ZnHgMg4O6 [P-3m1, No. 164] by SevenNet-0+D3(BJ) (machine-learned potential) -> volume 10.2 A^3/atom
hexagonal Li3P [P63/mmc, No. 194] by SCAN -> volume 14.7 A^3/atom; vs lab value: volume = 14.63 Å³/atom (167 K, diffraction)
Y2AuPd [Fm-3m] by PBEsol -> lowest ω_opt(Γ) (< 0 if imaginary) 47.60 1/cm, λ 0.674, electronic MFP λe (T = 300 K) 4.218 nm
PbSi3CGe3 [Amm2, No. 38] by r2SCAN (remark: without LO-TO splitting) -> highest-frequency Γ mode without LO–TO splitting 610 1/cm
ZnK3F6 [P-1, No. 2], biaxially strained by -1.5% in the (001) plane by HSE03 (remark: doubtful: a missing or small moment may come from starting with too little spin, or none) -> D(E) averaged from about 0.2 eV below to about 0.2 eV above EF 0.605 states/eV per atom
BiSbO4 [I41/a, No. 88] by PBEsol (remark: doubtful: the cell is unstable against strain in DFT) -> elastic constant C11 192.3 GPa, elastic constant C12 151.4 GPa, elastic constant C13 79.34 GPa, elastic constant C33 166.2 GPa, elastic constant C44 22.77 GPa
YLu2F3Br6 [C2/m], +1% uniaxial strain along [001], other dimensions held by PET-OMAD-S+D3(BJ) (machine-learned potential) (remark: without LO-TO splitting) -> highest-frequency Γ mode without LO–TO splitting 475 1/cm
TaMgF6 [Fm-3m, No. 225] by r2SCAN -> lowest ω_opt(Γ) (< 0 if imaginary) 13.49 1/cm
SnGe3S4 [Pm, No. 6] by rVV10 -> volume 23.1 A^3/atom
AlAg [P213, No. 198] by HSE06 -> lowest ω_opt(Γ) (< 0 if imaginary) 57.64 1/cm
Cs2Rb2NaLi3S4 [Fmm2] by PBEsol -> volume 25.2 A^3/atom
CGe2Si5 [P3m1, No. 156], under +2.25% shear between [11-20] and [1-100] by LDA (remark: without LO-TO splitting) -> highest-frequency Γ mode without LO–TO splitting 640 1/cm